MACE-MPA-0 (machine-learned potential) predicts that SnZnN2 [P-6m2] (remark: doubtful: it includes the strain energy of another functional's geometry) has an energy of formation of 0.7 eV/atom.

GGA-PBEsol gives TiSi [Cmmm] an energy of formation of -0.6 eV/atom. As measured, TiSi (Pnma) has a formation enthalpy of -164.6 kJ/mol (298 K).

GGA-PBE predicts that Fe12Nd2As4P3 [P-6] has an energy of formation of -0.5 eV/atom.

GGA-PBEsol gives Zr2Au2Rb2PN3 [Fmm2] an energy of formation of -0.6 eV/atom.

GGA-PBEsol gives TaZrC2 [P4/mmm] an energy of formation of -0.8 eV/atom.

PBE+U gives VCa2OF6 [Cc] an energy of formation of -3.6 eV/atom.

GGA-PBE predicts that ordered HgS0.5Te0.5 [Cm] has an energy of formation of -0.1 eV/atom.

rev-vdW-DF2 predicts that ZnGeO2 [Cmc21] has an energy of formation of -1.3 eV/atom.

GGA-PBE predicts that ordered KI0.5Br0.5 [P4/mmm] has an energy of formation of -1.6 eV/atom.

r²SCAN gives WCrN2 [P63/mmc] (remark: doubtful: it includes the strain energy of another functional's geometry) an energy of formation of -0.4 eV/atom.

PW91 gives Co7Mo4Ti2 [R3m] (remark: doubtful: it includes the strain energy of another functional's geometry) an energy of formation of -0.1 eV/atom.

AM05 predicts that Pb7S2Se5 [Immm] (remark: doubtful: it includes the strain energy of another functional's geometry) has an energy of formation of -0.5 eV/atom.

PET-OMat-S (machine-learned potential) predicts that Ni3Co3Li2C2 [P-4m2] has an energy of formation of 0.0 eV/atom.

LAK predicts that VYLi4O6 [C2] (remark: doubtful: it includes the strain energy of another functional's geometry) has an energy of formation of -2.7 eV/atom.

PET-MAD-S 1.6 (machine-learned potential) predicts that Mo3Ti3C2N4 [P3m1] has an energy of formation of -0.9 eV/atom.

GGA-PBE predicts that α-Pt2Si has an energy of formation of -0.7 eV/atom. When it is measured, the formation enthalpy is -190 kJ/mol (298.15 K, calorimetry).

GGA-PBEsol predicts that TiGeO4 [Cmmm] has an energy of formation of -2.5 eV/atom.

GGA-PBEsol gives CdRuAs2 [R3m] an energy of formation of 0.3 eV/atom.

DFT-LDA gives Zn2PI [P3m1] an energy of formation of -0.3 eV/atom.

rev-vdW-DF2 gives PdPtSe4 [P21/c] an energy of formation of -0.2 eV/atom.

rev-vdW-DF2 predicts that NbFeS4 [Pm] has an energy of formation of -0.8 eV/atom.

DFT-LDA gives MoHf2SnS8 [P3m1] an energy of formation of -1.2 eV/atom.

PBE+D3(BJ) predicts that Sb2PClI2 [Pmc21] has an energy of formation of -0.4 eV/atom.

SevenNet-l3i5+D3(BJ) (machine-learned potential) gives InGaS2 [R3m] an energy of formation of -0.6 eV/atom.

PBE+D3(BJ) gives ordered W0.5Mo0.5SSe [P-6m2] an energy of formation of -0.8 eV/atom.

MACE-MPA-0 (machine-learned potential) predicts that Sc2TiLa3O9 [Cmmm] has an energy of formation of -3.5 eV/atom.

r²SCAN predicts that Ta2ScCs2O8 [P4/mmm] (remark: doubtful: it includes the strain energy of another functional's geometry) has an energy of formation of -2.6 eV/atom.

MACE-MPA-0+D3(BJ) (machine-learned potential) gives BiSb3Zr4O14 [R-3m] an energy of formation of -2.5 eV/atom.

GGA-PBEsol gives ordered Mg0.75Zn0.25S [Pm-3m] an energy of formation of -1.2 eV/atom.

GGA-PBEsol gives Ga3AlN2AsP [Cm] an energy of formation of -0.5 eV/atom.

GGA-PBEsol gives SnMgGe2O7 [C2] an energy of formation of -1.9 eV/atom.

SevenNet-0 (machine-learned potential) predicts that SnSb2O6 [R3] (R3 order with 35% unlike pairs) has an energy of formation of -1.3 eV/atom.